Simulation summary

DFT-PBEsol predicts that MnFe2 (P-3m1) (-2% biaxial strain in the (0001) plane) has a strain along the (0001) plane normal of 1.258 %.

DFT-r2SCAN predicts that orthorhombic trisilver arsenide (Pmm2) (+1% biaxial strain in the (001) plane) has a density of states within about 0.2 eV of the Fermi energy of 0.300 states/eV per atom, an average electron speed at the Fermi level of 7.460 10⁵ m/s, an elastic strain energy of 1.025 meV atom⁻¹ and a mean biaxial stress (tension positive) of 0.887 GPa.

DFT (LDA) gives monoclinic VFeP₂S₆ (C2) (+2% biaxial strain in the (001) plane) (remark: doubtful: it includes the strain energy of another functional's geometry) an elastic strain energy of 30.72 meV atom⁻¹.

PW91 predicts that Ba2ZrTiO6 (Fm-3m) (-3.6% uniaxial strain along [001]) has a computed smallest direct gap of 2.307 eV.

mBJ gives rhombohedral magnesium metagermanate (R32) a CBM effective mass of 0.41 m_0.

DFT-PBEsol gives rhombohedral BST 50/50 (R3m) a computed smallest direct gap of 2.132 eV. Experimentally, BaSrTi2O6 (alloy, Pm-3m) has a smallest direct gap of 3.96 eV (film, optical transmittance).

DFT-PBE predicts that LuScSi2O7 (C2) has a mean electronic dielectric constant ε_∞ of 3.416 and a direction-averaged n(0) of 1.848.

SevenNet-l3i5+D3(BJ) (machine-learned potential) gives tetragonal LaBiAl₂O₆ (P4₂/mcm) a ΔH_f of -2.80 eV/atom.

r²SCAN+rVV10 gives orthorhombic W₆Mo (Fmmm) (+1.5% uniaxial strain along [010]) a cell volume per atom of 15.8 Å^3/atom.

SevenNet-0 (machine-learned potential) predicts that La3TiAl2O9 (Cmmm) has a ΔH_f of -3.29 eV/atom.

DFT-PBE gives rhombohedral Sc₂InGaO₆ (R3) a c13 of 108.9 GPa, a c33 of 240.9 GPa, a c44 of 67.81 GPa, a Poisson's ratio (Hill) of 0.318, a longitudinal sound speed in the polycrystalline material of 7.122 km/s and a polycrystalline transverse sound velocity of 3.678 km/s.

DFT-PBEsol gives hexagonal ordered Ru₂Ge₀.₅Si₀.₅ (P6̄m2) a net magnetization of 0.25 μB per atom.

DFT (LDA) predicts that trigonal ordered GaSe₀.₆₂₅S₀.₃₇₅ (P3m1) (-4.5% biaxial strain in the (0001) plane, other dimensions held) has a computed smallest direct gap of 1.656 eV.

DFT-HSE06 gives cubic As₂Os₂O₇ (Fd3̄m) a computed smallest direct gap of 0.322 eV.

GFN1-xTB (tight binding) predicts that rhombohedral GeBi₂Te₄ (R3̄m) (-1% biaxial strain in the (0001) plane) has an elastic strain energy of 1.079 meV atom⁻¹ and a mean biaxial stress (tension positive) of -0.606 GPa.

rSCAN predicts that tetragonal Co₃Pt₂Ni₃ (P4̄m2) (remark: doubtful) has a cell volume per atom of 12.0 Å^3/atom.

DFT-PBE predicts that Sn8STe7 (Pmmm) (remark: doubtful: it includes the strain energy of another functional's geometry) has a ΔH_f of -0.27 eV/atom.

DFT-PBE gives CoPt3Cu3 (Imm2) (+0.75% biaxial strain in the (001) plane) a net magnetization of 0.32 μB per atom.

DFT-r2SCAN gives trigonal Ga₆N₃P₂As (P3m1) an a-axis lattice constant of 3.543 Å, a c-axis length of 17.61 Å, a density ρ of 5.179 g/cm³ and an average distance from each atom to its closest neighbor of 2.088 Å.

DFT-r2SCAN predicts that tetragonal MgTiCo₆C₂ (P4/mmm) (+1% uniaxial strain along [100]) has a cell volume per atom of 10.4 Å^3/atom.

MACE-MPA-0+D3(BJ) (machine-learned potential) gives rhombohedral B₂AsSb (R3m) (+2% uniaxial strain along [0001]) an elastic strain energy of 3.805 meV atom⁻¹ and a uniaxial tensile stress (negative in compression) of 3.856 GPa.

DFT-PBE predicts that orthorhombic YReRu₂Si₂ (Cmmm) (+2% uniaxial strain along [100], other dimensions held) has an elastic strain energy of 5.738 meV atom⁻¹ and a uniaxial tensile stress (negative in compression) of 5.722 GPa.

DFT-PBEsol gives trigonal In₃AlN₂P₂ (P3m1) a cell volume per atom of 18.7 Å^3/atom.

PBE+D3(BJ) gives BiSb5Te9 (Cm) (+1.2% biaxial strain in the (001) plane) an a-axis lattice constant of 22.58 Å, a lattice parameter b of 4.342 Å, a c-axis length of 11.05 Å, a density ρ of 6.762 g/cm³, an average distance from each atom to its closest neighbor of 3.046 Å and a shortest Te–neighbor distance in the first coordination shell of 3.002 Å.

DFT (LDA) predicts that cubic strontium monoxide (Fm3̄m) (on the lattice of BaO) has a CBM effective mass of 0.31 m_0. When unstrained SrO (phase not stated) is measured, the electron mass is 0.54 m_e (600 to 700 K, Hall mobility).

PBE+D3(BJ) gives monoclinic ordered Cd₀.₂₅Zn₀.₇₅O (Cm) (+1% uniaxial strain along [100]) a direction-averaged hole mass m_h (harmonic mean) of 0.306 m_0.

LAK predicts that rhombohedral ordered Sn₀.₂₅Si₀.₂₅Ge₀.₅ (R3m) has a density of states within about 0.2 eV of the Fermi energy of 0.014 states/eV per atom.

DFT-PBE gives cubic perovskite caesium lead chloride (+0.8% biaxial strain in the (001) plane) (remark: without LO-TO splitting) a highest-frequency Γ mode without LO–TO splitting of 120 cm⁻¹.

DFT-PBE predicts that tetragonal ordered Ta₀.₅Nb₀.₅Co₃ (P4/mmm) has an a-axis lattice constant of 3.631 Å, a c-axis length of 7.262 Å, a density ρ of 10.88 g/cm³ and an average distance from each atom to its closest neighbor of 2.567 Å.

DFT-PBE predicts that LaBiSc2O6 (R32) has a cell volume per atom of 13.5 Å^3/atom.

DFT (LDA) gives rock-salt TiN (Fm-3m) (-1.5% biaxial strain in the (110) plane) a density ρ of 5.761 g/cm³, an average distance from each atom to its closest neighbor of 2.057 Å, a shortest N–neighbor distance in the first coordination shell of 2.057 Å, a largest N–ligand distance in the first coordination shell of 2.082 Å and a strain along the (110) plane normal of 0.930 %. In the lab, unstrained TiN (face-centred cubic, Fm-3m) shows a density of 5.43 g/cm³.

MACE-MPA-0 (machine-learned potential) gives tetragonal Ba₂PbSn₃O₉ (P4/mmm) (+1% uniaxial strain along [100]) a cell volume per atom of 14.5 Å^3/atom.